Computed values

Experimentally, Sr(NO3)2 (Pa-3) has a = 7.826 Å (cubic).
Task: estimate the vdW-DF3-opt2 result for Sr(NO3)2 (Pa-3).
Answer: lattice constant a 7.733 Å

In experiments on Ni2TiIn (Fm-3m), a = 6.098 Å (X-ray diffraction).
Q: What does DFT-LDA give for L21 Ni2TiIn?
A: The lattice constant a is 5.970 Å.

In the lab, Nb5Si3 (I4/mcm) shows a formation enthalpy of -116 kcal/mol (298 K).
Task: estimate the LAK result for Nb5Si3 (I4/mcm).
Answer: formation energy -0.75 eV/atom

As measured, CuSCN (Pbca) has a = 6.662, b = 10.994, c = 7.224 Å (diffraction, on the paper's own axes).
Q: What does GGA-PBEsol give for CuSCN (Pbca)?
A: The lattice constant a is 6.510 Å, the lattice constant b is 10.923 Å and the lattice constant c is 7.081 Å.

Experiment gives V2O3 (R-3c) a = 4.94, c = 13.95 Å (D5_1 type (corundum)).
Task: estimate the r²SCAN result for corundum-type V2O3.
Answer: lattice constant a 4.958 Å and lattice constant c 13.960 Å

When CuCl (F-43m) is measured, the band gap is 3.4 eV (direct).
Q: What does r²SCANh give for zinc blende CuCl (geometry: r2SCAN)?
A: The computed band gap is 1.92 eV.

Task: estimate the LAK result for BiCuOSe (P4/nmm).
Answer: volume 18.4 Å³/atom

In experiments on Hf2InC (P63/mmc), a = 3.309, c = 14.723 Å (powder).
Task: estimate the LAK result for Hf2InC MAX phase.
Answer: lattice constant a 3.344 Å and lattice constant c 15.018 Å